* wurtzite indium(III) phosphide: GGA-PBEsol volume 25.3 Å^3/atom [experimental value: InP (F-43m): volume = 25.41 Å³/atom (diffraction)]
* orthorhombic As1 Ni1 Te1 in Pmn2_1, No. 31: SevenNet-l3i5 (machine-learned potential) formation enthalpy -0.23 eV/atom
* cubic Ge1 Ti3 in Pm-3n, No. 223: DFT-LDA lowest zone-centre optic mode frequency (negative when imaginary) 137.9 1/cm
* orthorhombic Ba2 O3 Sr1 in Immm, No. 71, -3% axial strain in the [010] direction: DD-r2SCANH calculated direct band gap 4.311 eV
* Ag2AlGaSe2Te2 in C2: GGA-PBEsol formation enthalpy -0.36 eV/atom
* SrH2SeS in P3m1: AFQMC energy of cohesion 3.399 eV/atom
* ZrTi2CuO in I4/mcm, on the lattice of ZrTi2PdO: r²SCAN density of states within about 0.2 eV of the Fermi energy 0.878 states/eV per atom
* rhombohedral F6 Fe1 Sr1 in R-3, No. 148: SOGGA11 near-EF spin polarization -100 %, largest single-site spin moment (m_max) 1.708 Bohr magnetons
* rhombohedral C2 Ca2 La1 in R-3m, No. 166: r2SCAN+rVV10 volume 24.4 Å^3/atom
* InGa3Al2Sb6 in C222: Hartree-Fock volume 31.2 Å^3/atom
* hexagonal As1 Li1 Sr1 in P-6m2, No. 187: PBEsol+D3(BJ) directionally averaged hole effective mass (harmonic mean) 0.499 m₀
* tetragonal C4 Si3 Ti1 in P-4m2, No. 115: WC directionally averaged hole effective mass (harmonic mean) 0.659 m₀
* tetragonal Au2 Ta1 in I4/mmm, No. 139: r²SCAN formation enthalpy 0.04 eV/atom
* orthorhombic Cu2 Hg1 Te2 in Pmmn, No. 59: HSE (remark: doubtful) density of states within about 0.2 eV of the Fermi energy 0.342 states/eV per atom
* tetragonal Rh1 Sn2 in I4/mcm, No. 140: MACE-MPA-0 (machine-learned potential) volume 20.1 Å^3/atom [experimental value: volume = 19.37 Å³/atom (diffraction)]
* hexagonal Cu4 Ge2 Ti3 in P-62m, No. 189: GGA-PBEsol volume 13.8 Å^3/atom
* CsK3Cl4 in Cmmm, +1.5% biaxial strain in the (010) plane: PET-OMAD-S (machine-learned potential) lowest zone-centre optic mode frequency (negative when imaginary) 46.65 1/cm
* Zr2InN MAX phase, uniaxial strain ∥ [0001]: +1.5%, transverse dimensions constant: PET-OMat-S (machine-learned potential) (remark: without LO-TO splitting) maximum zone-center phonon frequency (no LO-TO splitting) 496 1/cm
* orthorhombic O3 Pt1 Sr1 in Imma, No. 74, +1% (100) biaxial strain: HSE longest center-to-vertex distance in the Pt coordination polyhedron 2.048 Å, strain component in the direction normal to (100) -0.813 %
* α-tellurium(IV) oxide in P4_12_12, No. 92, under biaxial strain of -3% in the (110) plane, other dimensions fixed: r²SCAN lowest zone-centre optic mode frequency (negative when imaginary) 61.58 1/cm, orientationally averaged electronic relative permittivity εr,∞ 5.322, long-wavelength refractive index n∞ averaged over polarisation directions 2.307 [experimental value: unstrained TeO2 (P41212): refractive index = 2.26 (at 633 nm); unstrained TeO2 (alpha, tetragonal paratellurite, P41212): electronic permittivity = 5.38 (single crystal, along c, 300 K, FT-IR reflectance)]
* SbNS2F6 in C2/m: PBEsol+D3(BJ) lowest zone-centre optic mode frequency (negative when imaginary) 66.88 1/cm
* FrCsPb2F6 in Fm-3m, -1.6% biaxial strain in the (111) plane: B3LYP volume 23.6 Å^3/atom
* monoclinic Li2 Se1 Sn1 Te3 Zn1 in Cm, No. 8: r²SCAN directionally averaged hole effective mass (harmonic mean) 0.522 m₀
* orthorhombic Ru3 Si1 Sn2 in Cmmm, No. 65: GGA-PBEsol density of states within about 0.2 eV of the Fermi energy 0.329 states/eV per atom, shear modulus (VRH average) 62.24 GPa, polycrystalline Young's modulus (Hill) 169.8 GPa, Poisson's ratio (Voigt–Reuss–Hill average) 0.364, longitudinal wave velocity of the polycrystalline aggregate 5.283 km s⁻¹, vt (polycrystal) 2.441 km s⁻¹
* ZnSc3Ru2 in P4/mmm: vdW-DF2 lowest zone-centre optic mode frequency (negative when imaginary) 84.75 1/cm
* V2Pd in P4/nmm: GGA-PBEsol density of states within about 0.2 eV of the Fermi energy 0.889 states/eV per atom, shear modulus (VRH average) 56.97 GPa, polycrystalline Young's modulus (Hill) 156.1 GPa, C11 281.4 GPa, C12 157.3 GPa, C13 168.6 GPa
* monoclinic Cd2 Rb2 S1 Se2 in C2/m, No. 12: mBEEF calculated direct band gap 1.942 eV
* RePtMo2S8 in P-6m2: r2SCAN+D3(BJ) C13 13.66 GPa, C33 53.47 GPa, C44 14.83 GPa, largest single-site spin moment (m_max) 0.537 Bohr magnetons, Poisson's ratio (Voigt–Reuss–Hill average) 0.300
* tetragonal H4 K1 Pt2 Rb3 in P-4m2, No. 115, uniaxial strain ∥ [100]: -2.4%, transverse dimensions constant: ωB97X calculated direct band gap 6.885 eV
* NaAcPb2Se4 in I4/mmm: MACE-MPA-0 (machine-learned potential) volume 30.1 Å^3/atom
* Li2TeIBr5 in Cm, +2% uniaxial strain along [100], other dimensions held: HSE06+D3 lowest zone-centre optic mode frequency (negative when imaginary) 51.41 1/cm
* monoclinic Hg1 Se2 Te1 Zn2 in Cm, No. 8: Stillinger-Weber (force field) volume 25.9 Å^3/atom